| crystal | space group | case | theory | remark | result | expt. |
|---|---|---|---|---|---|---|
| cubic Mn3Li5Sb4 | P-43m | double counting: fixed, kelvin: 600 | PBEsol+DMFT at 600 K with a fixed double counting, paramagnetic | - | paramagnetic DMFT band gap 0.0 eV; largest long-lived local moment of the paramagnet along a single axis from dynamical mean-field theory 4.1 μ_B; maximum instantaneous local moment along a single axis (DMFT) 4.16 μ_B | - |
| YMn6GaGe5 | P-6m2 | double counting: fixed, kelvin: 600 | PBEsol+DMFT at 600 K with a fixed double counting, paramagnetic | - | paramagnetic DMFT band gap 0.0 eV; largest long-lived local moment of the paramagnet along a single axis from dynamical mean-field theory 2.3 μ_B; maximum instantaneous local moment along a single axis (DMFT) 2.88 μ_B | - |
| α-NiS | P63/mmc | j: 1.5, double counting: following, kelvin: 600 | PBEsol+DMFT at 600 K with J = 1.5 eV, paramagnetic | - | paramagnetic DMFT band gap 3.0 eV; largest long-lived local moment of the paramagnet along a single axis from dynamical mean-field theory 1.8 μ_B; maximum instantaneous local moment along a single axis (DMFT) 1.86 μ_B | NiS (hexagonal NiAs-type, low-temperature phase, P63/mmc): band gap = 0.15 eV (single crystal, optical reflectivity) |
| orthorhombic MnSrP2 | Cmme | double counting: following, kelvin: 600 | PBEsol+DMFT at 600 K, paramagnetic | - | paramagnetic DMFT band gap 0.0 eV; largest long-lived local moment of the paramagnet along a single axis from dynamical mean-field theory 4.0 μ_B; maximum instantaneous local moment along a single axis (DMFT) 4.09 μ_B | - |
| monoclinic Fe2Sr2O5 | C2/c | double counting: following, kelvin: 600 | PBEsol+DMFT at 600 K, paramagnetic | - | paramagnetic DMFT band gap 2.3 eV; largest long-lived local moment of the paramagnet along a single axis from dynamical mean-field theory 4.6 μ_B; maximum instantaneous local moment along a single axis (DMFT) 4.65 μ_B | Fe2Sr2O5 (Ima2): band gap = 2.0 eV (film, optical transmission edge) |
| orthorhombic Co2Fe3Y | Cmmm | double counting: fixed, kelvin: 600 | PBEsol+DMFT at 600 K with a fixed double counting, paramagnetic | - | paramagnetic DMFT band gap 0.0 eV; largest long-lived local moment of the paramagnet along a single axis from dynamical mean-field theory 1.9 μ_B; maximum instantaneous local moment along a single axis (DMFT) 2.38 μ_B | - |
| rhombohedral Co2Fe2Ge | R-3m | double counting: fixed, kelvin: 600 | PBEsol+DMFT at 600 K with a fixed double counting, paramagnetic | - | paramagnetic DMFT band gap 0.0 eV; largest long-lived local moment of the paramagnet along a single axis from dynamical mean-field theory 2.2 μ_B; maximum instantaneous local moment along a single axis (DMFT) 2.56 μ_B | - |
| VPt3 | Pm-3m | double counting: fixed, kelvin: 600 | PBEsol+DMFT at 600 K with a fixed double counting, paramagnetic | - | paramagnetic DMFT band gap 0.0 eV; mass renormalisation factor within DMFT 2.1; DMFT electronic specific heat coefficient per formula unit 42.7 mJ/(mol K²); largest long-lived local moment of the paramagnet along a single axis from dynamical mean-field theory 1.4 μ_B; maximum instantaneous local moment along a single axis (DMFT) 2.22 μ_B | - |
| monoclinic VO | C2/m | double counting: fixed, kelvin: 600 | PBEsol+DMFT at 600 K with a fixed double counting, paramagnetic | - | paramagnetic DMFT band gap 0.0 eV; mass renormalisation factor within DMFT 3.4; DMFT electronic specific heat coefficient per formula unit 19.6 mJ/(mol K²); largest long-lived local moment of the paramagnet along a single axis from dynamical mean-field theory 1.5 μ_B; maximum instantaneous local moment along a single axis (DMFT) 2.16 μ_B | - |
| orthorhombic CrTbO4 | Cmc21 | double counting: following, kelvin: 600 | PBEsol+DMFT at 600 K, paramagnetic | 4f levels left out; 4f moments left out | paramagnetic DMFT band gap 0.0 eV; mass renormalisation factor within DMFT 3.0; DMFT electronic specific heat coefficient per formula unit 42.9 mJ/(mol K²); largest long-lived local moment of the paramagnet along a single axis from dynamical mean-field theory 1.0 μ_B; maximum instantaneous local moment along a single axis (DMFT) 1.84 μ_B | - |
| hexagonal CrTl3Te3 | P63/m | double counting: following, kelvin: 600 | PBEsol+DMFT at 600 K, paramagnetic | - | paramagnetic DMFT band gap 0.3 eV; largest long-lived local moment of the paramagnet along a single axis from dynamical mean-field theory 3.4 μ_B; maximum instantaneous local moment along a single axis (DMFT) 3.62 μ_B | - |
| tetragonal Ir5CoSc2B2 | P4/mbm | double counting: fixed, kelvin: 600 | PBEsol+DMFT at 600 K with a fixed double counting, paramagnetic | - | paramagnetic DMFT band gap 0.0 eV; mass renormalisation factor within DMFT 2.7; DMFT electronic specific heat coefficient per formula unit 45.4 mJ/(mol K²); largest long-lived local moment of the paramagnet along a single axis from dynamical mean-field theory 1.7 μ_B; maximum instantaneous local moment along a single axis (DMFT) 1.95 μ_B | - |